When Ni2LiNaO4 in #10 is calculated with MACE-MPA-0 (machine-learned potential), the volume per atom is 9 Å³ per atom. When Cu2PbO2 in C2/c is calculated with DFT (r2SCAN), the volume per atom is 15 Å³ per atom. Measurements on it find a volume of 15.08 Å³/atom (diffraction). We ran DFT-PBEsol on AlIn3P3As in #1 and found that its volume per atom is 25 Å³ per atom. When ScBAlN3 in #156 is calculated with DFT-PBEsol, the volume per atom is 8 Å³ per atom. When wurtzite AlN in #186 is calculated with r²SCAN+SOC, the volume per atom is 10 Å³ per atom. In the lab, it shows a volume of 10.43 Å³/atom (diffraction). When AlTi3HfN3 in #187 is calculated with DFT (r2SCAN), the volume per atom is 12 Å³ per atom. We ran EDIP (force field) on 21R-SiC in R3m (+1% biaxial strain in the (11-20) plane) and found that its volume per atom is 11 Å³ per atom. Experiment gives unstrained SiC (P3m1) a volume of 10.34 Å³/atom (diffraction). When ZnCuO2 in #99 is calculated with DFT (LDA), the volume per atom is 11 Å³ per atom. We ran r²SCAN+D3(BJ)-ATM on Ge2CSe6 in #21 (at 3 GPa) and found that its volume per atom is 28 Å³ per atom. When Pd6Ge2Si in #174 is calculated with DFT-PBE, the volume per atom is 15 Å³ per atom. We ran DFT-PBEsol on Al2InSc2N5 in #71 (at 3 GPa) and found that its volume per atom is 10 Å³ per atom. When SnTa3 in #223 is calculated with DFT-PBEsol, the volume per atom is 18 Å³ per atom. In experiments on SnTa3 (Pm-3n), the volume is 18.36 Å³/atom (diffraction). We ran DFT-PBE on TiPdGe in #129 and found that its volume per atom is 16 Å³ per atom. In experiments on TiPdGe (P-62m), the volume is 15.52 Å³/atom (293 K, diffraction). We ran DFT-PBE on SnSi3Ge4 in #8 and found that its volume per atom is 24 Å³ per atom. When Al4PAs3 in Pmm2 (+1% biaxial strain in the (001) plane) is calculated with PBEsol+D3(BJ), the volume per atom is 22 Å³ per atom. We ran DFT (r2SCAN) on TlPd5As in #123 and found that its volume per atom is 17 Å³ per atom.